Computed values

| Formula | Symmetry | Case | Functional | Longitudinal acoustic velocity (polycrystalline average) [km/s] | Transverse acoustic velocity vT in polycrystalline form [km/s] | Elastic Debye temperature θD [K] | experiment |
|---|---|---|---|---|---|---|---|
| hafnium nickel silicide HfNiSi | F-43m | - | PET-OMAD-S (machine-learned potential) | 5.351 | 2.981 | 394.8 | - |
| zinc-blende boron arsenide | - | +2.4% axial strain in the [001] direction | DFT-PBEsol | 7.612 | 4.932 | 672.4 | unstrained BAs (zincblende, F-43m): Debye temperature = 800 K |
| beta-nickel monoaluminide | - | - | PET-OMAD-S (machine-learned potential) | 6.262 | 3.186 | 467.8 | - |
| TaNbIr6 | Fm-3m | - | DFT-PBEsol | 5.714 | 3.370 | 454.3 | - |
| rock-salt thallium bromide | Fm-3m | - | PET-OMAD-S (machine-learned potential) | 2.146 | 1.000 | 102.2 | TlBr (CsCl type, Pm-3m): transverse speed of sound = 1.096 km/s (single crystal, 298 K, Hill average of single-crystal constants, ultrasonic pulse); TlBr (Pm-3m): longitudinal speed of sound = 2.13 km/s (298 K), Debye temperature = 115 K (from elastic constants) |
| B3 aluminum antimonide | - | +1.5% (001) biaxial strain | DFT-PBEsol | 4.611 | 2.631 | 281.5 | unstrained AlSb (F-43m): longitudinal speed of sound = 4.91 km/s, transverse speed of sound = 2.84 km/s; unstrained AlSb (zincblende, F-43m): Debye temperature = 292 K (300 K) |
| CuRh | P4/mmm | - | DFT-PBEsol | 5.296 | 2.439 | 351.5 | - |
| zinc-blende indium phosphide | F-43m | +2% (110) biaxial strain | DFT-PBEsol | 4.662 | 2.616 | 292.2 | unstrained InP (zincblende, F-43m): longitudinal speed of sound = 5.13 km/s (300 K), transverse speed of sound = 3.1 km/s (300 K), Debye temperature = 321 K (300 K) |
| ZnO | F-43m | +1.5% biaxial strain in the (001) plane | DFT-PBEsol | 5.846 | 2.626 | 386.8 | unstrained ZnO (P63mc): longitudinal speed of sound = 6.4 km/s (300 K); unstrained ZnO (wurtzite, P63mc): transverse speed of sound = 2945 m/s, or 2.945 km/s, Debye temperature = 419.1 K (298 K, from elastic constants, Hill average of single-crystal elastic constants, ultrasonic pulse) |
| vanadium cadmium nitride V3CdN | Pm-3m | - | PET-OMat-S (machine-learned potential) | 5.897 | 2.670 | 381.1 | - |
| yttrium monosulfide (YS) | Fm-3m | in the YSe lattice | PET-OMat-S (machine-learned potential) | 4.198 | 2.107 | 243.9 | YS (Fm-3m): transverse speed of sound = 3.18 km/s (from the elastic constants, on a single crystal); unstrained YS (Fm-3m): Debye temperature = 358 K (single crystal, calorimetric, low-temperature specific heat); unstrained YS (NaCl type, Fm-3m): longitudinal speed of sound = 5794 m/s, or 5.794 km/s (polycrystal) |
| rock-salt tin telluride | - | - | DFT (LDA) | 3.742 | 2.202 | 232.8 | longitudinal speed of sound = 3250 m/s (ultrasonic pulse echo), transverse speed of sound = 1750 m/s (ultrasonic pulse echo), Debye temperature = 175 K (cubic NaCl, calorimetric, 3-D Debye fit to heat capacity, 50 K to room temperature) |
| antifluorite Rb2S | Fm-3m | +1.5% uniaxial strain along [001] | DFT-PBEsol | 3.083 | 1.638 | 162.8 | - |
| rock-salt rubidium fluoride | Fm-3m | - | PET-OMAD-S (machine-learned potential) | 3.512 | 1.949 | 230.3 | longitudinal speed of sound = 3.416 km/s (rock salt, 295 K, Hill average of single-crystal constants, ultrasonic pulse), transverse speed of sound = 1.82 km/s (rock salt, polycrystal), Debye temperature = 221 K (rocksalt, calorimetric, low-temperature limit) |
| C15 ZrV2 | Fd-3m | - | PET-MAD-S 1.6 (machine-learned potential) | 4.791 | 2.163 | 283.9 | Debye temperature = 219 K (Laves phase, calorimetric) |
| zinc-blende BP | F-43m | +2.4% uniaxial strain along [111] | DFT-PBEsol | 11.18 | 7.338 | 1052 | unstrained BP (F-43m): Debye temperature = 985 K |